Simulation summary

Formula & Space group & System & Functional & Remark & Result & lab value \\
\hline
In$_2$GaPAs$_2$ (11$\bar{2}$0) surface & #156 & 8.4 Å thick layer & PBE & - & mean distance to the closest neighbouring atom 2.513 Å; distance between the top and bottom atomic planes of the slab 7.199 Å; separation of the closest pair of atoms 2.345 Å & - \\
Mg6SeTe5 & P3m1 & - & HSE06 & - & calculated maximum bandgap in the neighbourhood of the Fermi energy 2.813 eV; calculated energy of the lowest unoccupied state relative to the highest occupied state 2.813 eV & - \\
beta-Sn-type indium antimonide (100) surface & - & 11.6 Å thick layer & LDA & - & work function φ 4.48 eV & InSb (F-43m): work function = 4.77 eV (300 K, photoelectric emission) \\
MoSeTe & #11 & - & PBE+D3(BJ) & - & cell volume per atom 22.3 A^3/atom & - \\
ordered TiSi$_{0.5}$Ge$_{0.5}$ (100) surface & #12 & 6.5 Å thick layer & r2SCAN & - & electronic DOS in a window of about ±0.2 eV centered on the Fermi energy 0.594 states/eV per atom & - \\
WMoS2Se2 & Pm & - & HSE06 & - & calculated maximum bandgap in the neighbourhood of the Fermi energy 1.322 eV; calculated energy of the lowest unoccupied state relative to the highest occupied state 1.322 eV & WMoS2Se2 (alloy, P63/mmc): optical gap = 1.74 eV (nanostructure, UV-Vis absorbance) \\
ordered W$_{0.5}$Mo$_{0.5}$Si$_2$ (010) surface & #11 & 4.5 Å thick layer & rSCAN & doubtful: it includes the strain energy of another functional's geometry & surface energy 2.26 J m-2 & - \\
BiSb$_3$Se$_2$Te$_4$ & #8 & 2D slab, 1 layer thick & PBE+D3(BJ) & - & mean distance to the closest neighbouring atom 2.975 Å; thickness between the outermost atoms 7.149 Å; length of lattice vector a 4.180 Å; lattice parameter b 7.252 Å & - \\
cadmium zinc selenide Cd$_2$ZnSe$_3$ & #119 & (100) face, 8.5 Å thick layer & HSE06@PBE & - & VBM depth below vacuum 6.27 eV & - \\
ordered Hf$_{0.5}$Zr$_{0.5}$S$_2$ & #11 & - & vdW-DF & doubtful & effective mass of electrons 0.62 m_0 & - \\
Zn$_3$S$_2$Se (100) surface & #44 & 5.7 Å thick layer & LDA & - & mean distance to the closest neighbouring atom 2.261 Å; distance between the top and bottom atomic planes of the slab 4.226 Å; separation of the closest pair of atoms 2.219 Å & - \\
lanthanum gold antimonide LaAuSb$_2$ & #129 & (100) face, 6.6 Å thick layer & LDA & - & work function φ 4.19 eV & - \\
In$_2$S$_2$Se (100) surface & #5 & 4.9 Å thick layer & r²SCAN+D3(BJ) & doubtful: it includes the strain energy of another functional's geometry & surface energy 0.50 J m-2 & - \\
vanadium molybdenum oxide VMoO$_2$ & #164 & (10$\bar{1}$0) face, 9.5 Å thick layer & PBE & doubtful: the cells may differ in a second way, such as a distortion that only some of them made, so their differences needn't come from the stated change & electronic DOS in a window of about ±0.2 eV centered on the Fermi energy 0.454 states/eV per atom & - \\
Au$_2$S (gold(I) sulfide) & #224 & - & PBEsol+D3 & - & calculated maximum bandgap in the neighbourhood of the Fermi energy 2.047 eV; calculated energy of the lowest unoccupied state relative to the highest occupied state 2.047 eV & - \\
titanium tungsten nitride TiWN & #156 & - & PBEsol & - & cell volume per atom 11.9 A^3/atom & - \\
ZnAl$_2$Se$_4$ (zinc aluminum selenide) & #40 & - & PBE & - & length of lattice vector a 7.953 Å; lattice parameter b 7.949 Å; c-axis length 11.02 Å & - \\
Hf$_3$SSe$_5$ & #8 & 2D slab, 3-layer & PBE & doubtful & VBM depth below vacuum 5.84 eV & - \\
C54 TiSi2 & Fddd & (010) surface, 6.2 Å film & PBE & - & work function φ 4.68 eV & TiSi2 (Fddd): work function = 4.1 eV \\
YAlO$_3$ (yttrium orthoaluminate) & #167 & cadmium at the aluminum position, sublattice concentration 1/8 & AM05 & - & net μ$_{spin}$ per cell 1 μB; max. atomic spin moment m$_s$ 0.102 μB & - \\
cesium rubidium platinum sulfide CsRbPt$_3$S$_4$ & #42 & - & RPBE & doubtful: it relaxed to a cell whose proportions differ from the given one's by over 8% & calculated bandgap energy 1.60 eV & - \\
FeB-type hafnium monosilicide & #62 & neutral vacancy on the silicon sublattice, supercell of 32 atoms & PBE & - & electronic DOS in a window of about ±0.4 eV centered on the Fermi energy 0.413 states/eV per atom & - \\
rock-salt silver bromide (001) surface & #225 & 11.7 Å thick layer & PBE & - & calculated smallest direct gap 2.110 eV & bulk AgBr (phase not stated): smallest direct gap = 4.44 eV (4.2 K, exciton peak plus binding energy, optical absorption) \\
Al$_2$O$_3$ (alumina) & #160 & (11$\bar{2}$0) face, 9.1 Å thick layer & LDA & doubtful: it includes the strain energy of another functional's geometry & surface energy 2.16 J m-2 & Al2O3 (phase not stated): mean surface energy = 0.9 J/m² \\
MnZnOTe (11$\bar{2}$0) surface & #156 & 3.9 Å thick layer & PBE & - & conduction band minimum below the vacuum level 3.42 eV & - \\
ordered MoS$_{1.5}$Se$_{0.5}$ & #11 & phosphorus at the sulfur position (site 3 of 3), 16.7% P doping & r²SCAN+D3(BJ) & - & calculated maximum bandgap in the neighbourhood of the Fermi energy 0.229 eV; calculated energy of the lowest unoccupied state relative to the highest occupied state 0.000 eV & MoS1.5Se0.5 (alloy, P63/mmc): optical gap = 1.79 eV (1 layer, photoluminescence) \\
Pb$_2$MgSeTe$_2$ & #156 & - & PBEsol & - & calculated maximum bandgap in the neighbourhood of the Fermi energy 0.323 eV; calculated energy of the lowest unoccupied state relative to the highest occupied state 0.323 eV & - \\
hexagonal close-packed cadmium & - & substitutional silver, sublattice concentration 1/36 & PBE & doubtful: the k-mesh, or the interpolation on it, may be too coarse & length of lattice vector a 3.005 Å; c-axis length 5.834 Å; mean distance between the dopant and its 12 nearest neighbours 3.133 Å; relative change in volume per atom -1.070 % & - \\
YScAl2N4 & I-4m2 & - & MACE-MPA-0+D3(BJ) (machine-learned potential) & - & cell volume per atom 10.8 A^3/atom & - \\
HfNb$_2$CN$_2$ & #164 & - & PBE & - & electronic DOS in a window of about ±0.4 eV centered on the Fermi energy 0.359 states/eV per atom & - \\
Li2GaPTe & P4/mmm & (110) surface, 7.7 Å film & PBE & - & mean distance to the closest neighbouring atom 2.550 Å; distance between the top and bottom atomic planes of the slab 5.613 Å; separation of the closest pair of atoms 2.377 Å & - \\
Si2GeSn & P3m1 & (11-20) surface, 8.2 Å film, hydrogen-capped & r2SCAN & - & VBM depth below vacuum 4.91 eV & - \\